First-principles data

| compound | space group | system | theory | remark | result | experiment |
|---|---|---|---|---|---|---|
| Cu3As | Pm-3m | - | PBE+D3 | - | average volume per atom 12.5 A^3/atom | Cu3As (P-3c1): volume = 13.48 Å³/atom (diffraction) |
| Ni3CoSi4 | R3 | - | DFT-r2SCAN | - | N(E) within ~0.2 eV of EF 0.265 states/eV per atom | - |
| Al3IrW | I4mm | - | PET-OMat-S (machine-learned potential) | without LO-TO splitting | highest Γ-point phonon frequency 374 cm-1 | - |
| Sc2PCl | Fmmm | external pressure of 3 GPa | SevenNet-0 (machine-learned potential) | doubtful: it relaxed to a cell whose proportions differ from the given one's by over 8% | average volume per atom 19.1 A^3/atom | - |
| AlCuRuNb | Pmmm | +1.6% (001) biaxial strain | DFT-r2SCAN | - | largest Al–ligand distance in the first coordination shell 2.686 Å; ε⊥ (normal to the (001) plane) -1.076 % | - |
| Sc3C2I | P-3m1 | - | TASK | - | orientationally averaged effective hole mass (harmonic average) 0.438 m_0 | - |
| In2SbCl | R-3m | - | PW91 | - | N(E) within ~0.2 eV of EF 0.476 states/eV per atom | - |
| beta-Ge3N4 | P63/m | -0.5% (0001) biaxial strain | DFT-PBEsol | - | average volume per atom 12.3 A^3/atom | - |
| PCl5 | P21/c | - | DFT-HSE06 | - | calculated Eg (direct) 3.891 eV | - |
| In2PAs | P-4m2 | +2.25% shear deformation between [001] and [100] | DFT-PBEsol | - | mean nearest-neighbour distance 2.571 Å; shortest As nearest-neighbour distance 2.611 Å; largest As–ligand distance in the first coordination shell 2.630 Å | - |
| GaCuRe2 | P4/mmm | lattice fixed to that of Re2AgGa | optB88-vdW | - | N(E) within ~0.2 eV of EF 0.689 states/eV per atom; Fermi-surface average of vF 3.879 10⁵ m/s | - |
| NaLiS2 | P63/mmc | +1.5% biaxial strain in the (0001) plane | DFT-PBEsol | - | lattice constant a 4.195 Å; c 10.25 Å; mass density 1.999 g/cm^3; mean nearest-neighbour distance 2.437 Å; shortest Li nearest-neighbour distance 2.646 Å; largest Li–ligand distance in the first coordination shell 2.646 Å | - |
| wurtzite BeO | P63mc | +1.2% (0001) biaxial strain | Tersoff (force field) | - | average volume per atom 7.6 A^3/atom | unstrained BeO (P63mc): volume = 6.90 Å³/atom (diffraction) |
| Zn3CdS4 | R3m | - | DFT-PBE | - | enthalpy of formation -0.74 eV per atom | - |
| MgGeN2 | P3m1 | -0.5% (0001) biaxial strain | DFT-PBEsol | - | lowest optical-branch frequency at the BZ center (negative for an imaginary mode) 152.7 cm-1 | - |
| fluorite-type CoSi2 | Fm-3m | +2.4% uniaxial strain along [111] | DFT (LDA) | - | lowest optical-branch frequency at the BZ center (negative for an imaginary mode) 325.2 cm-1 | - |
| AlZn | Fd-3m | - | WC | - | average volume per atom 15.9 A^3/atom | - |
| rock-salt MgSe | Fm-3m | +0.75% uniaxial strain along [110] | DFT-r2SCAN | without LO-TO splitting | highest Γ-point phonon frequency 187 cm-1 | - |
| ZrWSSe3 | P3m1 | - | DFT-PBE | doubtful | N(E) within ~0.2 eV of EF 0.176 states/eV per atom | - |
| Ga2AsCl | P-6m2 | - | MACE-MPA-0 (machine-learned potential) | doubtful: it includes the strain energy of another functional's geometry | enthalpy of formation -0.29 eV per atom | - |
| Ti2Mo9Cu | C2/m | +2.25% shear strain between [100] and [001] | DFT-PBEsol | - | mean nearest-neighbour distance 2.651 Å; shortest Ti nearest-neighbour distance 2.639 Å; largest Ti–ligand distance in the first coordination shell 3.197 Å | - |
| tetrataenite (NiFe) | - | +2% equibiaxial strain in (001), other strain components zero | DFT-PBEsol | - | N(E) within ~0.2 eV of EF 0.653 states/eV per atom; Fermi-surface average of vF 4.571 10⁵ m/s; near-EF spin polarization -45.26 %; largest atomic spin magnetic moment 2.608 Bohr magnetons; total energy per atom referenced to zero strain 11.27 meV per atom; average of the two in-plane principal stresses (tension taken as positive) 8.301 GPa | unstrained Fe0.5Ni0.5 (alloy, Fm-3m): ordered moment = 2.54 μB (single crystal, for Fe, 300 K, disordered, neutron scattering) |
| RbSbF6 | R-3 | - | DFT-PBE | without LO-TO splitting | highest Γ-point phonon frequency 569 cm-1 | - |
| SrCd | Pm-3m | - | SevenNet-l3i5 (machine-learned potential) | - | G_VRH 14.38 GPa; E_Hill 35.62 GPa; C11 39.44 GPa; C12 14.35 GPa; C44 15.75 GPa; polycrystalline Poisson's ratio ν (Hill average) 0.239 | - |